Calculated properties

We ran LDA on PtMoO4 (platinum molybdenum oxide) (space group P-1, #2) (remark: doubtful: it includes the strain energy of another functional's geometry) and found that its enthalpy of formation is -1.59 eV atom⁻¹. We ran r2SCAN+rVV10 on Ni5PdIn9 (space group P31m) and found that its enthalpy of formation is -0.28 eV atom⁻¹. We ran PBEsol on ordered BaMg0.75Zn0.25 (space group P4/mmm, #123) and found that its enthalpy of formation is -0.08 eV atom⁻¹. When intermetallic La2LiAuIn4 (space group Amm2, #38) is calculated with PBEsol, the enthalpy of formation is -0.52 eV atom⁻¹. We ran RPA@r2SCAN on intermetallic Ti2TaAl (space group P4/mmm, #123) and found that its enthalpy of formation is -0.20 eV atom⁻¹. We ran r2SCAN on VZrCN (space group R3m, #160) and found that its enthalpy of formation is -1.14 eV atom⁻¹. We ran HSE06 on beta-strontium disilicide (space group I41/amd, #141) and found that its enthalpy of formation is -0.34 eV atom⁻¹. Experiment gives it a formation enthalpy of -120.9 kJ/mol (298 K, Knudsen effusion mass spectrometry and weight loss). When Cs3GaF6 (cesium gallium fluoride) (space group I4/mmm, #139) is calculated with PBEsol, the enthalpy of formation is -2.76 eV atom⁻¹. When chalcopyrite CuAlSe2 (space group I-42d) is calculated with PBEsol, the enthalpy of formation is -0.60 eV atom⁻¹. When Sn3VN (tin vanadium nitride) (space group C2/m, #12) is calculated with PBEsol (remark: doubtful: the cells may differ in a second way, such as a distortion that only some of them made, so their differences needn't come from the stated change), the enthalpy of formation is -0.06 eV atom⁻¹. When strontium superoxide (space group P2/m, #10) is calculated with rev-vdW-DF2, the enthalpy of formation is -1.15 eV atom⁻¹. We ran r2SCAN on RuGaCl6 (ruthenium gallium chloride) (space group R-3, #148) and found that its enthalpy of formation is -0.92 eV atom⁻¹.